Simulation summary

| Formula | Symmetry | Theory | Incompressibility [GPa] | observed |
|---|---|---|---|---|
| AlB2-type TiB2 | P6/mmm, no. 191 | DFT-PBEsol | 266 | bulk modulus = 260 GPa (powder, high-pressure X-ray diffraction) |